Computed values

Crystal	Space group	System	Method	Remark	Result	lab value
Cu3CdTi4O12	Im-3	-	r2SCAN0	-	volume per atom 9.9 Å³ per atom	volume 10.09 Å³/atom (diffraction)
tetragonal lanthanum oxychloride	-	-	B3LYP	-	unit-cell parameter a 4.165 Å; unit-cell parameter c 7.060 Å	a = 4.12, c = 6.882 Å (298 K, X-ray powder diffraction)
cubic niobium monocarbide	-	-	SCAN	-	C33 690 GPa; C44 182 GPa; C66 182 GPa	C44 150 GPa (rock salt, single crystal)
B1 barium monoxide	-	-	r2SCAN0	-	unit-cell parameter a 5.521 Å	a = 5.52 Å
α-magnesium hydride	No. 136	geometry optimized with r2SCAN	PBE0	-	calculated Eg^dir 6.52 eV	-
rutile germania	No. 136	-	vdW-DF3-opt2	-	unit-cell parameter a 4.441 Å; unit-cell parameter c 2.897 Å	a = 4.396 Å (298 K, X-ray powder diffraction)
lanthanum gold antimonide (LaAuSb2)	No. 129	-	revPBE	-	volume per atom 27.1 Å³ per atom	volume 25.66 Å³/atom (diffraction)
monoclinic lanthanum orthophosphate	-	-	revPBE	-	volume per atom 13.5 Å³ per atom	volume 12.66 Å³/atom (diffraction)
CsIO3 (cesium iodate)	No. 160	geometry optimized with r2SCAN	CAM-B3LYP	-	calculated bandgap energy 7.26 eV	band gap 4.2 eV (powder)
GaF3 (gallium trifluoride)	No. 167	geometry optimized with r2SCAN	B3LYP	-	calculated Eg^dir 7.91 eV	band gap 9.8 eV
perovskite holmium cobaltite	-	-	r2SCANh	-	unit-cell parameter a 5.379 Å; b 7.307 Å; unit-cell parameter c 5.088 Å	a = 5.416, b = 7.375, c = 5.144 Å (diffraction, on the paper's own axes)
CoBr2	P-3m1	-	PBE0	-	formation energy from the elements -0.99 eV atom⁻¹	formation enthalpy -55.5 kcal/mol (298 K)
hcp Dy	P63/mmc	-	rVV10	-	incompressibility 43 GPa	bulk modulus 39 GPa
rutile magnesium fluoride	-	-	PBE	the highest of several in any direction	ωLO(Γ) 589 cm^-1	-
HgF (mercury(I) fluoride)	No. 139	-	vdW-DF-cx	-	formation energy from the elements -1.20 eV atom⁻¹	formation enthalpy -485.34 kJ/mol for Hg2F2 (298 K)
Ca(OH)2	P-3m1	-	HSEsol	-	C33 45.0 GPa; C44 10.7 GPa; C66 37.7 GPa	C33 33.6 GPa (single crystal, Brillouin scattering), C44 12 GPa (single crystal, Brillouin scattering), C66 35 GPa (single crystal, Brillouin scattering)
hexagonal lithium iodate	-	-	r2SCANh	-	unit-cell parameter a 5.464 Å; unit-cell parameter c 5.122 Å	a = 5.48, c = 5.17 Å (E2_3)
bismuthinite (Bi2S3)	Pnma	on the r2SCAN+rVV10 structure	PBEsol	on the structure from r²SCAN+rVV10	optical dielectric constant 14.0	electronic permittivity 10.9 (orthorhombic)
C15 TaV2	-	-	vdW-DF-cx	-	unit-cell parameter a 7.056 Å	a = 7.16 Å (MgCu2 type, neutron diffraction)
InSb2Se4Br	No. 12	-	BEEF-vdW	-	formation energy from the elements -0.42 eV atom⁻¹	-
Ba4Ge3S9Cl2	P63	-	BLYP	-	volume per atom 31.6 Å³ per atom	volume 27.96 Å³/atom (293 K, diffraction)
delafossite cuprous ferrite	No. 166	-	r2SCAN+D3	-	μ_spin(Fe) 3.85 Bohr magnetons	ordered moment 4.4 μB (delafosite, for Fe)
hexagonal cadmium selenide	-	-	PBE	-	unit-cell parameter a 4.381 Å; unit-cell parameter c 7.147 Å	a = 4.298, c = 7.002 Å (wurtzite, 298 K, X-ray diffraction)
KOH	P21/c	-	PBE0	-	unit-cell parameter a 5.863 Å; b 3.958 Å; unit-cell parameter c 7.970 Å; β 113.73 °	a = 5.947 Å (77 K, neutron powder diffraction, on the paper's own axes)